{"formula": "(001)-oriented NiFe5Hf6 surface", "sg": "Immm, no. 71", "case": "13.2-Å-thick slab", "xc": "DFT-PBEsol", "γ_surf [J m⁻²]": 2.38}
{"formula": "MoTaSi", "sg": "Pnma, no. 62", "xc": "DFT-r2SCAN", "formation enthalpy [eV atom⁻¹]": -0.48}
{"formula": "(100)-oriented Ag2Sr2Ge surface", "sg": "C2/c, no. 15", "case": "9.8-Å-thick slab", "xc": "DFT (LDA)", "remark": "doubtful: it includes the strain energy of another functional's geometry", "γ_surf [J m⁻²]": 0.81}
{"formula": "CuKS", "sg": "Pnma, no. 62", "xc": "DFT-HSE06", "computed VBM–CBM gap [eV]": 3.08}
{"formula": "PdMoSe4", "sg": "P2_1/c, no. 14", "xc": "DFT-PBEsol", "formation enthalpy [eV atom⁻¹]": -0.32}
{"formula": "ordered Bi2S0.5Te2.5", "sg": "P1, no. 1", "case": "point defect Sb_Te (site 5 of 5), 1/15 substitution", "xc": "r2SCAN+D3(BJ)-ATM", "energy of substitution [eV]": 1.10}
{"formula": "Au3NbZr4", "sg": "P4/mmm, no. 123", "xc": "DFT-r2SCAN", "density of states within about 0.4 eV of the Fermi energy [states/eV per atom]": 1.045}
{"formula": "(11-20)-oriented Ni3CoFe2 surface", "sg": "P-3m1, no. 164", "case": "6.2-Å-thick slab", "xc": "DFT-r2SCAN", "density of states within about 0.2 eV of the Fermi energy [states/eV per atom]": 0.822, "near-EF spin polarization [%]": -64.32, "maximum site-projected spin moment [μB]": 3.244}
{"formula": "Ta2O5 (tantalum(V) oxide)", "sg": "Pmmn, no. 59", "case": "point defect In_Ta, x_In = 25%", "xc": "DFT-r2SCAN", "remark": "doubtful: the moment doesn't fit the electron count, so bands are partly filled on this k-mesh", "total spin magnetic moment of the cell [μB]": 1.267, "maximum site-projected spin moment [μB]": 0.849}
{"formula": "Ni2Co3Rh", "sg": "P3m1, no. 156", "xc": "DFT-PBEsol", "formation enthalpy [eV atom⁻¹]": 0.06}
{"formula": "LaTaO4", "sg": "Cmc21", "case": "(110) surface, 11.4 Å film", "xc": "N12-SX", "computed direct gap Eg,dir [eV]": 5.560}
{"formula": "(100)-oriented ordered Ga0.2Al0.8P0.2As0.8 surface", "sg": "Imm2, no. 44", "case": "8.0-Å-thick slab", "xc": "DFT (LDA)", "ionization energy [eV]": 5.56}
{"formula": "(100)-oriented Zn2BeTe3 surface", "sg": "Imm2, no. 44", "case": "10.4-Å-thick slab", "xc": "DFT-r2SCAN", "γ_surf [J m⁻²]": 0.34}
{"formula": "ordered Mg0.375Cd0.125Zn0.5O", "sg": "P3m1, no. 156", "case": "point defect v_Zn (q = 0) (site 1 of 4), 48-atom cell, chemical potentials of the pure elements", "xc": "DFT-PBEsol", "ΔEf [eV]": 5.51}
{"formula": "TiSn2O4", "sg": "P4_2/mbc, no. 135", "case": "point defect Si_Ti, 1/4 substitution", "xc": "DFT-HSE06", "computed max. energy gap near EF [eV]": 1.921, "computed highest occupied to lowest unoccupied eigenvalue gap [eV]": 1.921, "experiment": "undoped TiSn2O4 (P42/mbc): band gap 1.5 eV (powder, surface photovoltage spectroscopy)"}
{"formula": "GaZn2CuSe4", "sg": "R3m, no. 160", "case": "point defect v_Cu (q = 0), 32-atom supercell", "xc": "BEEF-vdW", "density of states within about 0.4 eV of the Fermi energy [states/eV per atom]": 0.205}
{"formula": "(110)-oriented BiPdMg2 surface", "sg": "P4/mmm, no. 123", "case": "9.3-Å-thick slab", "xc": "DFT (LDA)", "computed VBM–CBM gap [eV]": 0.00}
{"formula": "La4SbP2Se", "sg": "P2/m, no. 10", "case": "point defect Sb_Se (q = 0), 32-atom supercell", "xc": "DFT-PBEsol", "density of states within about 0.4 eV of the Fermi energy [states/eV per atom]": 0.284}
{"formula": "IrLiNa2Cl6", "sg": "R3, no. 146", "case": "point defect Na_i (q = 0), 40-atom supercell", "xc": "DFT-HSE06", "computed max. energy gap near EF [eV]": 2.567, "total spin magnetic moment of the cell [μB]": 1, "maximum site-projected spin moment [μB]": 0.223}
{"formula": "Mo3TaSe6Te2", "sg": "P3m1, no. 156", "xc": "BEEF-vdW", "density of states within about 0.4 eV of the Fermi energy [states/eV per atom]": 0.270, "near-EF spin polarization [%]": -1.73, "maximum site-projected spin moment [μB]": 0.198}
{"formula": "AlHf2B6", "case": "(10-10)-oriented film, ~9 Å thick ({11-20} of the parent hexagonal lattice), outermost Hf replaced by Ti", "xc": "DFT-HSE06", "computed VBM–CBM gap [eV]": 0.00}
{"formula": "Sn4PbSe5", "sg": "C2/m, no. 12", "case": "point defect v_Se (q = 0) (next to 1 Pb and 5 Sn), 30-atom cell, chemical potentials of the pure elements", "xc": "DFT-r2SCAN", "ΔEf [eV]": 2.21}
{"formula": "Cu2Sc5", "sg": "C2/c, no. 15", "case": "point defect Cu_Sc (q = 0) (next to 2 Cu), 28-atom supercell", "xc": "OFR2", "density of states within about 0.4 eV of the Fermi energy [states/eV per atom]": 0.980}
{"formula": "(0001)-oriented GaRh2Sc4 surface", "sg": "R-3m, no. 166", "case": "7.3-Å-thick slab", "xc": "HISS", "computed VBM–CBM gap [eV]": 0.00}
{"formula": "ordered HfSSe0.75Te0.25", "sg": "P3m1, no. 156", "xc": "rVV10", "density of states within about 0.4 eV of the Fermi energy [states/eV per atom]": 0.219}
{"formula": "(001)-oriented VTaSi surface", "sg": "Pnma, no. 62", "case": "11.8-Å-thick slab", "xc": "r2SCAN+SOC", "density of states within about 0.2 eV of the Fermi energy [states/eV per atom]": 0.573}
{"formula": "Na2Sc2Ti3SnO12", "sg": "R3", "xc": "DFT-r2SCAN", "formation enthalpy [eV atom⁻¹]": -3.06}
{"formula": "Sn3S3Se2Te", "sg": "P1", "case": "Bi substituting for Te, 1 in 4", "xc": "r2SCAN+D3(BJ)", "lattice parameter a [Å]": 3.766, "length of lattice vector b [Å]": 6.344, "c-axis lattice parameter [Å]": 10.09, "average of the 3 shortest interatomic distances from the doping site [Å]": 2.862, "volume change per atom [%]": 1.840}
{"formula": "(110)-oriented BiInRh surface", "sg": "F-43m, no. 216", "case": "11.4-Å-thick slab", "xc": "DFT-r2SCAN", "γ_surf [J m⁻²]": 0.76}
{"formula": "Sc6Cu5Zn", "sg": "Cmmm", "xc": "DFT-PBEsol", "bulk modulus K [GPa]": 96}
{"formula": "Co3Sn2Se2", "sg": "R-3m", "xc": "HSE12", "density of states within about 0.4 eV of the Fermi energy [states/eV per atom]": 0.188, "near-EF spin polarization [%]": 62.91, "maximum site-projected spin moment [μB]": 1.976}
{"formula": "SnCoHf", "sg": "P-62c, no. 190", "xc": "WC", "density of states within about 0.4 eV of the Fermi energy [states/eV per atom]": 0.456}